First-principles data

DFT (PBEsol) gives HAlSeO5 (C2/c, no. 15) an isotropic shear modulus μ (Hill approximation) of 51.06 GPa, a Young's modulus (Voigt–Reuss–Hill average) of 125.2 GPa, a ν_VRH of 0.226, a longitudinal acoustic velocity (polycrystalline average) of 6.257 km/s, a polycrystalline transverse sound velocity of 3.722 km/s and a Debye temperature from elastic constants of 559.8 K.

DFT-LDA predicts that the (110) surface of PtNi4Cu4 (I4/mmm) (10.7 Å film) has a N(E) within ~0.2 eV of EF of 1.402 states/eV per atom.

HSE06 hybrid DFT gives the (101) ZrSc2Mg2 surface (I4/mmm, no. 139) (9.5 Å slab) a calculated energy gap of 0.00 eV.

CHGNet 0.3.0 (machine-learned potential) predicts that VTaO5 (P-1, no. 2) has a volume per atom of 11.7 Å³ per atom. In the lab, VTaO5 (Pnma) shows a volume of 16.19 Å³/atom (diffraction).

N12 predicts that the (010) InBi3Se6 surface (P21/m, no. 11) (6.2 Å slab) (remark: doubtful: it includes the strain energy of another functional's geometry) has a specific surface energy of 0.16 J/m^2.

AM05 predicts that a neutral iodine-site vacancy (V_I) in KRbBrI (P4/mmm, no. 123) (32-atom cell, chemical potentials of the pure elements) (remark: doubtful: it includes the strain energy of another functional's geometry) has an energy of formation of 4.09 eV.

r2SCAN meta-GGA gives ZrFeNiPd3 (R3m) a volume per atom of 15.4 Å³ per atom.

r2SCAN+D3(BJ) gives indium-site titanium (Ti_In) in wurtzite InAs (P63mc, no. 186) (1 of 18 replaced) (remark: doubtful: the moment doesn't fit the electron count, so bands are partly filled on this k-mesh) a total magnetic moment per cell of 0.750 μB and a largest atomic spin magnetic moment of 0.664 μB.

DFT (PBEsol) predicts that silver-site palladium (Pd_Ag) (next to 5 Ag and 7 Au) in Ag5Au7 (C2/m, no. 12) (1 of 15 replaced) has a N(E) within ~0.4 eV of EF of 0.275 states/eV per atom.

mBEEF gives CuCaAs (P-6m2, no. 187) a N(E) within ~0.2 eV of EF of 0.231 states/eV per atom and a Fermi-surface average of vF of 3.958 10⁵ m/s.

TASK predicts that BaMgAsH (P3m1) has an electron band mass of 0.43 m_0.

HSE06 hybrid DFT predicts that SnGe3Se3Te (R3m, no. 160) has a calculated energy gap of 0.48 eV.

DFT (PBEsol) predicts that a neutral chlorine-site vacancy (V_Cl) in a sheet of MnCaCl6 (32-atom simulation cell) has a calculated maximum gap around the Fermi energy of 0.730 eV and a calculated energy separation between the highest filled and lowest empty states of 0.730 eV.

r2SCAN meta-GGA predicts that aluminum-site boron (B_Al) in Al2Ga3Sb5 (C2, no. 5) (1 of 8 replaced) has a calculated maximum gap around the Fermi energy of 0.895 eV and a calculated energy separation between the highest filled and lowest empty states of 0.895 eV. As measured, Al0.4Ga0.6Sb (alloy, F-43m) has a band gap of 1.16 eV (300 K, cast ingot, p-type 8.6e17 to 2.8e18 cm-3, optical).

SCAN+rVV10 predicts that a neutral nitrogen-site vacancy (V_N) (site 3 of 3) in W3Ti2N5 (P-6m2, no. 187) (40-atom cell, chemical potentials of the pure elements) (remark: doubtful: it includes the strain energy of another functional's geometry) has an energy of formation of 1.26 eV.

r2SCAN+D3(BJ) predicts that a neutral phosphorus-site vacancy (V_P) (site 6 of 6) in Ga7P6Sb (R3m, no. 160) (42-atom cell, chemical potentials of the pure elements) has an energy of formation of 3.63 eV.